Computed values

Crystal, Space group, System, Functional, Remark, Result, experiment
CuBr2, "C2/m, no. 12", -, PBE+D3(BJ), -, heat of formation -0.45 eV per atom, formation enthalpy = -32.6 kcal/mol
rock-salt LiCl(001), -, 10.2 Å film, GGA-PBEsol, -, γ_surf 0.17 J/m², -
Pt3S2Se4, "C2/m, no. 12", "isolated sheet, 1 layer", PBE+D3(BJ), -, mean nearest-neighbor separation 2.450 angstrom; distance between the outermost atomic planes 2.700 angstrom; lattice parameter along the a axis 6.316 angstrom; b-axis lattice constant 10.95 angstrom, -
SiO2(110), "C2221, no. 20", 4.4 Å film, HSE06@PBE, -, ionisation energy 9.73 eV, SiO2 (amorphous): ionisation energy = 9.4 eV
Hf4C3N, Pm-3m, "Nb substituting for Hf (next to 6 C), 1 in 16", r²SCAN, -, density of states N(E) averaged over approximately E_F ± 0.4 eV 0.188 states/eV per atom, -
YSc3AlGaN6, "C2, no. 5", -, MACE-MPA-0 (machine-learned potential), -, bulk modulus B_0 114 GPa, -
SnSi2Ge3, "P3m1, no. 156", "gallium substituting for tin (GaSn), 1 in 4", PET-OMat-S (machine-learned potential), -, substitution energy -0.33 eV, -
Mo2SeTe3, "P3m1, no. 156", "bromine substituting for tellurium (BrTe) (site 1 of 3), 1 in 12", LDA, -, calculated widest DOS gap near the Fermi level E_F 0.440 eV; calculated highest occupied to lowest unoccupied eigenvalue gap 0.000 eV, -
ZrRuN2, R-3m, -, GGA-PBE, -, heat of formation -0.71 eV per atom, -
Ga2O3, -, "(100) film, about 12 Å thick", HSE06@PBE, -, calculated bandgap energy 3.97 eV, -
Ca2Ag7(001), "Cmcm, no. 63", 21.4 Å film, GGA-PBE, -, γ_surf 0.74 J/m², -
ScAlN2, "P3m1, no. 156", -, GGA-PBEsol, -, lattice parameter along the a axis 3.327 angstrom; c 5.118 angstrom; mass density 3.383 g cm⁻³; mean nearest-neighbor separation 1.940 angstrom; shortest interatomic distance 1.882 angstrom, -
Ni2AuAg(010), "C2/m, no. 12", 8.3 Å film, GGA-PBE, -, electron work function 4.48 eV, -
Si7C, "Cm, no. 8", "neutral carbon-on-silicon antisite (CSi) (site 3 of 7), 32-atom cell, C-rich", PET-OMat-S (machine-learned potential), -, defect formation energy 2.40 eV, -
Mg2Cd2Se3Te, P3m1, -, r2SCAN+D4, -, calculated widest DOS gap near the Fermi level E_F 1.431 eV; calculated highest occupied to lowest unoccupied eigenvalue gap 1.431 eV, -
Ag3Zn, -, "(111) slab, about 9 Å thick, with Sn for the outermost Ag", LDA, doubtful, density of states N(E) averaged over approximately E_F ± 0.2 eV 0.300 states/eV per atom, -
In2Al2P3As, "Cm, no. 8", "neutral phosphorus vacancy (VP) (next to 1 Al and 3 In), under +0.5% of biaxial strain in the (001) plane (on the ordered crystal's own axes), 48-atom cell", GGA-PBEsol, -, mean outward NN displacement Δr around the defect -0.216 angstrom; maximum host-atom displacement 0.592 angstrom, -
SnSi2CGe2, Imm2, "(010) surface, 7.7 Å film", GGA-PBEsol, -, density of states N(E) averaged over approximately E_F ± 0.2 eV 0.406 states/eV per atom, -
InGaTe2, "P-6m2, no. 187", "neutral tellurium vacancy (VTe) (next to 3 Ga), 32-atom cell, from the pure elements", PBE+D3(BJ), -, defect formation energy 2.11 eV, -
Sr2AgO4(001), "I4/mmm, no. 139", 12.5 Å film, LDA, doubtful: it includes the strain energy of another functional's geometry, γ_surf 0.89 J/m², -
Hf2N2O(001), "C2/c, no. 15", 7.2 Å film, LAK, -, ionisation energy 7.44 eV, -
rock-salt PbTe, Fm-3m, "(001) surface, 9.6 Å film", LDA, doubtful: it includes the strain energy of another functional's geometry, γ_surf 0.37 J/m², -
ZrTi2N3(10-10), "P-3m1, no. 164", 10.6 Å film, PET-OMat-S (machine-learned potential), -, γ_surf 2.39 J/m², -
CoC2N2S2, "C2/m, no. 12", -, LDA, -, maximum site-projected spin moment 0.788 μ_B, "ordered moment = 3.02 μB (for Co, at 1.5 K, by neutron diffraction, on a powder)"
In2SbAs, "P-4m2, no. 115", -, r2SCAN+D3(BJ), doubtful: it includes the strain energy of another functional's geometry, heat of formation -0.26 eV per atom, -
Ga4P2SbAs, "I-4, no. 82", -, SevenNet-l3i5 (machine-learned potential), -, heat of formation -0.32 eV per atom, -
Zr5CN4, "R-3m, no. 166", "neutral zirconium vacancy (VZr) (site 3 of 3), 30-atom cell, from the pure elements", LDA, doubtful: it includes the strain energy of another functional's geometry, defect formation energy 6.30 eV, -
ZrTiSi2(010), "P21/m, no. 11", 3.7 Å film, GGA-PBEsol, -, density of states N(E) averaged over approximately E_F ± 0.2 eV 0.734 states/eV per atom, -
NbWTe4, "Cm, no. 8", "isolated sheet, 1 layer", vdW-DF-C09, -, density of states N(E) averaged over approximately E_F ± 0.2 eV 0.675 states/eV per atom, -
InAlN2, I-42d, "(110) surface, 8.2 Å film", BLYP, doubtful: it includes the strain energy of another functional's geometry, γ_surf 1.59 J/m², -
LiIrGa2(110), "Fm-3m, no. 225", 10.6 Å film, GGA-PBEsol, -, electron work function 4.39 eV, -
HfZrO4(010), "P21/c, no. 14", 9.7 Å film, GGA-PBEsol, -, mean nearest-neighbor separation 1.999 angstrom; slab thickness between the outermost nuclei 9.212 angstrom; shortest interatomic distance 1.963 angstrom, -